DFT results

| formula | symmetry | case | theory | remark | result | experiment |
|---|---|---|---|---|---|---|
| SnGe3Te4 | Pm-3m | pair: Ge Sn | a learned potential, in random cells that it relaxed and DFT didn't | - | MLIP ordering energy (MLIP-relaxed cells, no DFT relaxation) -8 meV per atom | - |
| HfZr5N6 | P63/mcm | - | DFT-r2SCAN | - | density ρ 8.28 g/cm^3; ΔE vs. competing phases 0 meV per atom; cohesion energy 7.25 eV atom⁻¹; Fermi-level density of states 0.08 per eV per atom | - |
| BaZnGe | P63/mmc | no spin | DFT-r2SCAN | - | calculated energy band gap 0.00 eV | - |
| Sc6SbSe4 | Cmcm | (001) surface | DFT-r2SCAN | - | workfunction 2.51 eV | - |
| ZrTaN | P4/nmm | - | DFT-r2SCAN | - | G-modulus 108 GPa; elastic modulus (E) 279 GPa | - |
| Mg₆SeS₅ | C2/m | - | DFT-r2SCAN | - | density ρ 2.95 g/cm^3; ΔE vs. competing phases 9 meV per atom; cohesion energy 3.93 eV atom⁻¹ | - |
| B20 RuGe | P213 | - | the Wannier-Mott model (on r2SCAN's masses and permittivity) | by the Wannier-Mott model | calculated binding energy of the exciton associated with the optical gap 0.01 eV | - |
| MnTi3Se6 | R-3 | (2-1-16) surface | DFT-r2SCAN | - | surface energy 0.40 J/m² | - |
| CaIn3 | Pm-3m | (211) surface | DFT-r2SCAN | - | workfunction 3.56 eV | - |
| Co₃Ga₂Ge | Cmmm | - | DFT-r2SCAN | - | maximum local magnetic moment 0.76 μ_B; magnetisation μ0M 0.32 T; magnitude of the spin polarization at the Fermi level 24 %; ferromagnetic stabilization energy relative to the lowest competing magnetic order 18 meV per magnetic atom | - |
| K₃Au₇ | Cmmm | no spin | DFT-r2SCAN | - | density ρ 9.33 g/cm^3; cohesion energy 2.96 eV atom⁻¹; Fermi-level density of states 0.208 per eV per atom | - |
| SrAs2O6 | P-31m | (10-11) surface | DFT-r2SCAN | - | surface energy 0.73 J/m² | - |
| CoGa₄Al | I4/mcm | - | DFT-r2SCAN | - | G-modulus 43 GPa; elastic modulus (E) 112 GPa | - |
| Sb(SH)S | Pnma | - | r2SCAN+rVV10 | - | mean atomic volume 20.2 Å^3/atom | - |
| γ-MgH₂ | Pbcn | - | DFT-r2SCAN | - | formation enthalpy -0.26 eV atom⁻¹ | MgH2 (P42/mnm): formation enthalpy = -75.3 kJ/mol (298.15 K) |
| Li5Fe5Cr2O12 | C2 | - | DFT-HSE06 | - | calculated lowest direct bandgap 0.85 eV | - |
| YTeBr | Pmmn | - | DFT-HSE06 | - | calculated energy band gap 1.97 eV | - |
| CrTi2O5 | P-1 | - | r2SCAN+U | - | mean atomic volume 10.6 Å^3/atom | CrTi2O5 (C2/c): volume = 10.37 Å³/atom (diffraction) |
| Ti₄TaRe | C2/m | - | DFT-r2SCAN | - | density ρ 9.33 g/cm^3; ΔE vs. competing phases 18 meV per atom; cohesion energy 5.88 eV atom⁻¹; Fermi-level density of states 0.94 per eV per atom | - |
| KCu2S3 | Cmcm | (131) surface | DFT-r2SCAN | - | surface energy 0.27 J/m² | - |
| TmNiI | P3̄m1 | - | r2SCAN+rVV10 | 4f moments left out | total magnetic moment per area of an isolated single layer 1.8 μB per nm² | - |
| Sc₃AlO₆ | R3̄ | - | DFT-r2SCAN | - | mean atomic volume 11.0 Å^3/atom | - |
| BeAl₂SiN₄ | I4̄2m | - | DFT-HSE06 | - | calculated lowest direct bandgap 4.69 eV | - |
| Ti₃Zn₂Ga | P4/mmm | double counting: fixed, bands: pbesol, kelvin: 600 | PBEsol+DMFT at 600 K with a fixed double counting, paramagnetic | - | band gap of the paramagnetic state from DMFT 0.0 eV; DMFT mass enhancement 1.46; Sommerfeld coefficient γ per formula unit from DMFT 21.0 mJ/(mol K²); long-time μ_loc (DMFT) 0.48 μ_B; instantaneous on-site magnetic moment m_inst (DMFT) 1.765 μ_B | - |
| Cu₃ZnV₄O₁₄ | P1 | - | a test of r2SCAN+U's magnetic order (no splitting calculated) | not an altermagnet | average altermagnetic spin splitting (HSE06) 0.000 eV | - |
| Cr(BF₄)F | C2/c | - | spin-polarised G₀W₀@HSE06 | - | separation between the conduction band edge and the lowest unoccupied d level in G₀W₀ starting from HSE06 0.00 eV | - |
| (101)-oriented chalcopyrite BeGeP₂ surface | - | - | DFT-r2SCAN | - | surface energy 1.16 J/m² | - |
| Li3SrPd | P-1 | - | DFT-r2SCAN | - | density ρ 3.05 g/cm^3; cohesion energy 2.35 eV atom⁻¹; Fermi-level density of states 0.397 per eV per atom | - |
| KIrS₂ | R3̄m | - | DFT-r2SCAN | - | G-modulus 45 GPa; elastic modulus (E) 113 GPa | - |
| Ti₅Ga₃O | P6₃/mcm | - | DFT-r2SCAN | the magnetic order is undecided | maximum local magnetic moment 0.38 μ_B; magnetisation μ0M 0.00 T; magnitude of the spin polarization at the Fermi level 0.00 %; ferromagnetic stabilization energy relative to the lowest competing magnetic order -4 meV per magnetic atom | - |
| cryolite-type K₃YF₆ | P2₁/c | - | DFT-HSE06 | - | calculated energy band gap 8.74 eV | - |
| β-B₂O₃ | Cmc2₁ | - | diffusion Monte Carlo on cohesion (with LDA's fixed nodes, against r2SCAN) | - | DMC correction to the cohesive energy -0.02 eV atom⁻¹ | - |